DFT results

1. NbW2Ge2Si4 (110) in I4mm, thickness t = 4.6 Å: PBEsol work function Φ 4.55 eV
2. orthorhombic CaVO3, Au substitutional on vanadium (Au_V), 1 in every 8 substituted: vdW-DF-cx (remark: doubtful: it includes the strain energy of another functional's geometry) substitution energy 7.95 eV
3. beryllium zinc sulfide (BeZnS2) in Pna21: SCAN+rVV10 (remark: doubtful) conduction-band effective mass 0.46 m_0
4. PtNiCu2 intermetallic in I-4m2: PET-OMat-S (machine-learned potential) second-order elastic constant C44 91.78 GPa, Hill-averaged Poisson ratio 0.346
5. potassium copper zirconium selenide (KCuZrSe3) in Cmcm, As substitutional on Se (AsSe) (3-fold site), 1 in every 18 substituted: HSE06 computed maximum bandgap in the neighbourhood of the Fermi energy 0.827 eV, computed ε(lowest unoccupied) − ε(highest occupied) 0.000 eV [experiment: undoped KCuZrSe3 (Cmcm): band gap 0.9 eV (powder, diffuse reflectance)]
6. lanthanum silver tin germanide (La3Ag4Sn2Ge2) in C2/m, (110) face, thickness t = 6.5 Å: r²SCAN average DOS within approximately ±0.2 eV of the Fermi level 0.745 states/eV per atom
7. PtNi3 intermetallic in P63/mmc, Li substitutional on Ni (LiNi), 1 in every 18 substituted: HSE12s (remark: doubtful: the cells may be in different spin or electronic states, so their differences needn't come from the stated change) average DOS within approximately ±0.4 eV of the Fermi level 0.248 states/eV per atom, spin polarization P close to the Fermi level -34.22 %, total spin magnetic moment of the cell 20.75 μ_B, largest on-site spin moment 1.428 μ_B
8. magnesium yttrium arsenide (Mg2YAs2), (11-20)-cut slab, ca. 11 Å thick, in the ordered crystal's own setting, outermost Mg sites occupied by In: PBEsol mean nearest-neighbor separation 2.703 Å, thickness between the outermost atoms 9.802 Å, substituent–host NN distance in the slab 2.904 Å
9. BaAg2SiSTe3 in P1: SevenNet-0 (machine-learned potential) arithmetic mean of the Voigt and Reuss shear moduli 7.63 GPa, polycrystalline Young's modulus (Hill) 20.65 GPa, Hill-averaged Poisson ratio 0.354
10. CoCuSn4 intermetallic in P4/mmm, (101) face, thickness t = 3.6 Å: r²SCAN (remark: doubtful: the cells may be in different spin or electronic states, so their differences needn't come from the stated change) surface energy γ 0.63 J/m²
11. Hf2Zr4TiN7 in Cm, neutral N vacancy (site 6 of 7), 42-atom cell: r²SCAN+SOC average DOS within approximately ±0.4 eV of the Fermi level 0.346 states/eV per atom
12. BaSr3N2FBr in P2/m: SevenNet-0+D3(BJ) (machine-learned potential) formation energy -1.71 eV per atom